[r2SCAN] Ge4SSe7 (space group C2), +0.5% biaxial strain in the (010) plane: lattice parameter a = 11.16 Å, unit cell dimension b = 5.940 Å, c lattice constant = 11.26 Å, ρ = 4.337 g cm⁻³, average distance from each atom to its closest neighbor = 2.339 Å, shortest S–neighbor distance in the first coordination shell = 2.246 Å
[PBEsol] orthorhombic In2BiBr (space group Imm2, orthorhombic), (001) biaxial strain, ε = +1.5%: lattice parameter a = 4.090 Å, unit cell dimension b = 4.544 Å, c lattice constant = 13.14 Å, ρ = 7.053 g cm⁻³, average distance from each atom to its closest neighbor = 2.960 Å, shortest Br–neighbor distance in the first coordination shell = 3.057 Å
[PBE+U] hexagonal EuFe6Ga2Ge4 (space group P6/mmm, hexagonal): lattice parameter a = 5.078 Å, c lattice constant = 8.340 Å
[PBE] Hf3Zr2N5 (space group R-3m), +2% biaxial strain in the (0001) plane: lattice parameter a = 3.295 Å, c lattice constant = 38.89 Å, ρ = 10.74 g cm⁻³, average distance from each atom to its closest neighbor = 2.289 Å, shortest N–neighbor distance in the first coordination shell = 2.274 Å, distance from nitrogen to the furthest atom in its first coordination sphere = 2.337 Å
[r2SCAN] monoclinic Hf6ZrN7 (space group C2/m, monoclinic): lattice parameter a = 10.62 Å, unit cell dimension b = 3.190 Å, c lattice constant = 9.609 Å, ρ = 12.92 g cm⁻³, average distance from each atom to its closest neighbor = 2.243 Å, cell angle beta (conventional cell) = 95.66 °
[PBEsol] SC16 gallium arsenide, under 4 GPa pressure: lattice parameter a = 6.810 Å, ρ = 6.085 g cm⁻³, average distance from each atom to its closest neighbor = 2.409 Å, shortest As–neighbor distance in the first coordination shell = 2.409 Å, distance from arsenic to the furthest atom in its first coordination sphere = 2.450 Å, volumetric change = -5.086 %; vs expt.: GaAs (cubic, F-43m) at ambient pressure: density 5.307 g/cm³ (single crystal)
[PBEsol] orthorhombic YInN2 (space group Cmmm, orthorhombic): lattice parameter a = 6.713 Å, unit cell dimension b = 13.34 Å, c lattice constant = 4.812 Å, ρ = 7.143 g cm⁻³, average distance from each atom to its closest neighbor = 2.341 Å
[PBE] B2 TiPd (space group Pm-3m): lattice parameter a = 3.174 Å, ρ = 8.013 g cm⁻³, average distance from each atom to its closest neighbor = 2.749 Å; vs expt.: a = 3.18 Å (diffraction)
[r2SCAN] monoclinic W5Mo2C7 (space group Cm, monoclinic), uniaxial strain ε = +3.6% along [001]: lattice parameter a = 7.537 Å, unit cell dimension b = 2.889 Å, c lattice constant = 13.66 Å, ρ = 13.35 g cm⁻³, average distance from each atom to its closest neighbor = 2.183 Å, shortest C–neighbor distance in the first coordination shell = 2.179 Å
[PBE] Ti4O5 (space group I4/m), at 12 GPa: lattice parameter a = 6.512 Å, c lattice constant = 4.112 Å, ρ = 5.170 g cm⁻³, average distance from each atom to its closest neighbor = 2.014 Å, shortest Ti–neighbor distance in the first coordination shell = 1.983 Å, distance from titanium to the furthest atom in its first coordination sphere = 2.126 Å; vs expt.: Ti4O5 (tetragonal, I4/m) at ambient pressure: a = 6.632, c = 4.156 Å (phase stable below 720 C, X-ray diffraction)
[PBEsol] tetragonal Be12V (space group I4/mmm, tetragonal), (001) biaxial strain, ε = -1%: lattice parameter a = 7.147 Å, c lattice constant = 4.161 Å, ρ = 2.486 g cm⁻³, average distance from each atom to its closest neighbor = 2.139 Å, shortest V–neighbor distance in the first coordination shell = 2.492 Å, distance from vanadium to the furthest atom in its first coordination sphere = 2.732 Å; vs expt.: unstrained Be12V (I4/mmm): a = 7.278, c = 4.212 Å, density 2.367 g/cm³ (X-ray density)
[PBE] PbSn3S4 (space group R-3m), at 6 GPa: lattice parameter a = 4.035 Å, c lattice constant = 39.56 Å, ρ = 6.176 g cm⁻³, average distance from each atom to its closest neighbor = 2.844 Å, shortest Pb–neighbor distance in the first coordination shell = 2.907 Å, distance from lead to the furthest atom in its first coordination sphere = 2.907 Å
[PBE] Cd8SSeTe6 (space group Pmm2), -0.5% biaxial strain in the (100) plane: lattice parameter a = 4.590 Å, unit cell dimension b = 18.21 Å, c lattice constant = 6.404 Å, ρ = 5.508 g cm⁻³, average distance from each atom to its closest neighbor = 2.737 Å, shortest Se–neighbor distance in the first coordination shell = 2.690 Å
[PBEsol] rock salt aluminum nitride: lattice parameter a = 4.045 Å, ρ = 4.114 g cm⁻³, average distance from each atom to its closest neighbor = 2.022 Å; vs expt.: a = 4.045 Å (rock-salt (B1), X-ray powder diffraction); AlN (wurtzite, P63mc): density 3.26 g/cm³ (300 K)
[PBE+U] monoclinic Cs2CrV4O13 (space group Cm, monoclinic): lattice parameter a = 11.31 Å, unit cell dimension b = 11.27 Å, c lattice constant = 8.385 Å, cell angle beta (conventional cell) = 132.2 °
[PBE] monoclinic PdAu4Cu3Sn4 (space group C2/m, monoclinic), uniaxial strain ε = +1.6% along [010]: lattice parameter a = 5.843 Å, unit cell dimension b = 13.40 Å, c lattice constant = 5.840 Å, ρ = 11.35 g cm⁻³, average distance from each atom to its closest neighbor = 2.744 Å, shortest Cu–neighbor distance in the first coordination shell = 2.686 Å